Calculated properties

Task: estimate the BEEF-vdW result for Zn3CuO in Pm-3m.
Answer: bulk modulus K 81 GPa

Q: What does PET-OMat-S (machine-learned potential) give for Sc3RuCoAl3Ga in Pm (Pm order with 67% unlike pairs)?
A: The enthalpy of formation is -0.57 eV/atom.

Task: estimate the r²SCAN result for CMoSi2TiY2 in P1.
Answer: magnetic moment per atom 0.06 Bohr magnetons per atom

Q: What does r²SCAN give for Br6Na2U in Fm-3m?
A: The mean atomic volume is 35.0 Å3/atom.
Measurements on Br6Na2U (P-3m1) find a volume of 33.07 Å³/atom (diffraction).

Q: What does PBEsol+DMFT give for Pd7Pb in Fm-3m (at 8 GPa)?
A: The maximum long-time d-shell magnetic moment in the paramagnetic phase is 0.075 μ_B, the largest unscreened (instantaneous) d-shell local moment is 0.710 μ_B and the quasiparticle mass enhancement factor m*/m_b is 1.129.

Q: What does HSE06+D3 give for C16H4F6P2Te2 in P-1?
A: The calculated minimum direct band gap is 1.797 eV and the directional harmonic mean hole mass ⟨1/m_h*⟩⁻¹ is 1.448 mₑ.

Task: estimate the MACE-MPA-0 (machine-learned potential) result for CSi7 in Pm (+1% biaxial strain in the (100) plane).
Answer: mean atomic volume 18.0 Å3/atom

Q: What does r²SCAN give for CuGe2SrZn in I-4m2?
A: The enthalpy of formation is -0.43 eV/atom.

Q: What does HSE06 give for 8H-CSi in P6_3mc (-1.6% biaxial strain in the (11-20) plane)?
A: The calculated minimum direct band gap is 3.847 eV, the directional harmonic mean hole mass ⟨1/m_h*⟩⁻¹ is 0.555 mₑ, the total energy per atom referenced to zero strain is 9.803 meV atom⁻¹ and the mean biaxial stress (tension positive) is -9.659 GPa.
Measurements on unstrained CSi (alpha, wurtzite, P63mc) find a hole mass of 1 m_e (300 K). Measurements on unstrained CSi (cubic, F-43m) find a smallest direct gap of 6.0 eV (300 K).

Task: estimate the r²SCAN result for stannite Cu2CdSnSe4 in I-42m.
Answer: enthalpy of formation -0.45 eV/atom

Q: What does BEEF-vdW give for CdPd5Sb in P4/mmm?
A: The near-Fermi-level density of states (DOS, window half-width ≈ 0.2 eV) is 0.342 states/eV per atom.

Q: What does PET-MAD-S 1.6 (machine-learned potential) give for Ca2PdH4 in I4/mmm?
A: The mean atomic volume is 12.4 Å3/atom.